DFT results

r²SCAN run on aluminum(III) oxide (Al₂O₃) in No. 60 finished: theoretical widest gap near the Fermi level = 6.199 eV, theoretical gap between filled and empty levels = 6.199 eV; vs experimental value: Al2O3 (phase not stated): band gap 9.1 eV (single crystal, from linear temperature dependence to 0 K, VUV reflectance)
LAK run on ilmenite-type sodium metabismuthate, mercury-on-sodium substitution (Hg_Na), substituted fraction x = 1/6 finished: theoretical widest gap near the Fermi level = 0.648 eV, theoretical gap between filled and empty levels = 0.000 eV; vs experimental value: undoped NaBiO3 (R-3): band gap 2.6 eV